Simulation summary

* Y$_{3}$Ni$_{2}$CuAl$_{3}$ in P-62m: DFT-r2SCAN cell volume per atom 18 Å³/atom
* TaNb2Mo5 in Fmmm: DFT-PBEsol cell volume per atom 16 Å³/atom
* La$_{8}$Pt$_{5}$AuPb$_{2}$ in Fmm2: DFT-r2SCAN cell volume per atom 28 Å³/atom
* PtSnS in Pca2$_{1}$: DFT-HSE06 cell volume per atom 19 Å³/atom
* TaNb$_{3}$Co$_{4}$ in Pm: DFT-PBEsol cell volume per atom 14 Å³/atom
* RbIF in I4/mmm: DFT (LDA) cell volume per atom 28 Å³/atom
* Nb6Ta4MoTi in Imm2: MACE-MPA-0 (machine-learned potential) cell volume per atom 18 Å³/atom
* Ti$_{6}$NbBi in Amm2: DFT-PBEsol cell volume per atom 18 Å³/atom
* Sr$_{4}$Pd$_{4}$Au$_{4}$As$_{4}$Bi$_{3}$Sb in I4mm: SevenNet-0 (machine-learned potential) cell volume per atom 25 Å³/atom
* Fe6AlGaSi4 in P6/mmm: DFT-r2SCAN cell volume per atom 13 Å³/atom
* Ba$_{2}$CaGeTe$_{4}$ in P2/m: MACE-MPA-0 (machine-learned potential) cell volume per atom 37 Å³/atom
* In$_{2}$ZrTe$_{3}$ in C2/m: vdW-DF3-opt2 cell volume per atom 31 Å³/atom
* FeCo$_{3}$N$_{4}$ in P-43m: DFT-r2SCAN cell volume per atom 9 Å³/atom
* BiIn$_{3}$Se$_{6}$ in P2$_{1}$/m: DFT-r2SCAN cell volume per atom 28 Å³/atom
* PtSeO4 in Cmcm: r2SCAN+D3(BJ) cell volume per atom 12 Å³/atom
* YCuSe$_{2}$ in P2/m: vdW-DF3-opt2 cell volume per atom 23 Å³/atom
* MgRuO$_{4}$ in P2/c: DFT-r2SCAN cell volume per atom 11 Å³/atom
* Fe7Co in Fm-3m: MACE-MPA-0 (machine-learned potential) cell volume per atom 12 Å³/atom
* Fe2Co3Pt5 in P4/mmm: PET-OMat-S (machine-learned potential) cell volume per atom 14 Å³/atom
* FeGe2 in P42/mnm: DFT-HSE06 cell volume per atom 16 Å³/atom
* MoWPt$_{4}$Si$_{6}$ in Pm: DFT-PBEsol cell volume per atom 15 Å³/atom
* LN-type zinc tin trioxide: DFT-PBEsol cell volume per atom 11 Å³/atom
* RbUO$_{3}$ in Pm-3m: SevenNet-l3i5 (machine-learned potential) cell volume per atom 17 Å³/atom [lab value: volume 16.15 Å³/atom (diffraction)]
* Mg$_{2}$ZnHgSi$_{4}$As$_{8}$ in Pm: N12 cell volume per atom 23 Å³/atom